* anti-Ruddlesden–Popper Ca4Bi2O, (001) surface plane: DFT (r2SCAN) surface energy 0.42 J/m2
* orthorhombic tetraarsenic triselenide (space group Pnma), (001) surface plane: r2SCAN+rVV10 surface energy 0.21 J/m2
* orthorhombic BaGa2B2O7 (space group Cmcm): DFT (r2SCAN) electronic permittivity by r2SCAN 3.04
* spinel Lu2CdS4: DFT (r2SCAN) magnetic moment 0.00 μB/atom
* La2O (space group P4/mmm), (001) surface: DFT (r2SCAN) (remark: on the LaO side of (001), with the saddle 0.03 eV below the gas) barrier to splitting gaseous NH3 in r2SCAN 0.00 eV
* hexagonal AgScO2 (space group P6_3/mmc): hybrid DFT (HSE06) theoretical least direct gap 4.24 eV, theoretical band gap with spin-orbit coupling 3.57 eV, density 5.54 g/cm³, energy above competing phases -28 meV/atom [experimental value: AgScO2 (R-3m): optical gap = 3.8 eV (powder, diffuse reflectance)]
* monoclinic Pd6Ag3Ge (space group P2_1/m): DFT (r2SCAN) density 10.95 g/cm³, energy above competing phases 19 meV/atom, cohesive energy 3.90 eV/atom, states at Fermi level 0.38 per eV per atom
* ScRh4Si2 (space group Pnma), (410) surface: DFT (r2SCAN) work function 4.57 eV
* alpha-BaZn2As2 (space group Pnma): r2SCAN+rVV10 elongation of the equilibrium shape 1.01, flatness of the equilibrium shape 1.02, share of the equilibrium shape on its main form of face 21 %, mean surface energy of the equilibrium shape 0.83 J/m², formation energy of a 5 nm particle -0.698 eV per atom, sphericity of the equilibrium shape 0.95
* tetragonal LaZrPt (space group P4/nmm): DFT (r2SCAN) bulk modulus 91 GPa
* BaSc2O2 (space group I4/mmm), (107) surface: r2SCAN+rVV10 work function 2.82 eV
* NiGeTeO6 (space group P42nm), ion: O, by: vacancy, directions: 3: r2SCAN+U (on a learned potential's structures, which DFT didn't relax again where its forces were small, with any size correction from that potential's own relaxations) migration barrier for O by vacancies in all three directions 1.94 eV
* SrTiSi3O9 (space group P-6c2): DFT (r2SCAN) shear modulus 61 GPa, Young's modulus 156 GPa
* tetragonal Ta2CrB2 (space group P4/mbm): DFT-PBEsol volume 11.1 Å³/atom
* trigonal InGeSe3 (space group P-31m), magnesium at an interstitial site (Mg_i): the study of a defect (r2SCAN+rVV10, against HSE06's band edges) defect's formation energy in mid-gap, under the growth that favours it 0.15 eV, interstitial's formation energy in mid-gap, from its element -2.22 eV
* tetragonal ordered Mg0.25Cd0.75Te (space group P-4m2): hybrid DFT (HSE06) theoretical least direct gap 1.95 eV